Q: What does r2SCAN+rVV10 give for MgSO₃·5H₂O [P1]?
A: The atomic volume is 8.4 A^3/atom.

Q: What does DFT-r2SCAN give for K₄Cu₄Sn₅Sb₇ [P3m1] (without spin polarization)?
A: The atomic volume is 31.0 A^3/atom.

Q: What does DFT-r2SCAN give for IrS₂ [C2/m]?
A: The atomic volume is 18.8 A^3/atom.
Measurements on IrS2 (Pnma) find a volume of 16.54 Å³/atom (diffraction).

Q: What does r2SCAN+rVV10 give for LiEuAlF₆ [F-43m]?
A: The atomic volume is 11.9 A^3/atom.

Q: What does DFT-r2SCAN give for TaNi [P4/mmm]?
A: The atomic volume is 14.2 A^3/atom.

Q: What does DFT-r2SCAN give for NaBO₂ [R-3c]?
A: The atomic volume is 10.7 A^3/atom.
Experimentally, it has a volume of 11.08 Å³/atom (diffraction).

Q: What does DFT-r2SCAN give for Na₂PdSn₂ [I4₁/a]?
A: The atomic volume is 22.6 A^3/atom.

Q: What does DFT-r2SCAN give for KHgClF₂ [Pm]?
A: The atomic volume is 21.3 A^3/atom.

Q: What does r2SCAN+U give for P2-NaCoO₂ [P6₃/mmc]?
A: The atomic volume is 9.3 A^3/atom.

Q: What does HSE06+D3 give for orthorhombic Bi₂WO₆ [Pca2₁]?
A: The atomic volume is 13.3 A^3/atom.
In experiments on it, the volume is 13.55 Å³/atom (diffraction).

Task: estimate the DFT-r2SCAN result for Na₂LiSn [R-3m].
Answer: atomic volume 25.5 A^3/atom

Q: What does DFT-r2SCAN give for CsPt₂Zn₂ [I4/mmm]?
A: The atomic volume is 21.5 A^3/atom.

Q: What does DFT-r2SCAN give for KNb2O5 [P21/m]?
A: The atomic volume is 15.7 A^3/atom.

Task: estimate the r2SCAN+rVV10 result for 211 MAX phase Cr₂AlC.
Answer: atomic volume 11.2 A^3/atom

Q: What does DFT-r2SCAN give for BeB₂C₂ [Imm2]?
A: The atomic volume is 7.8 A^3/atom.

Q: What does DFT-r2SCAN give for Zn₂NI [Pnma]?
A: The atomic volume is 19.8 A^3/atom.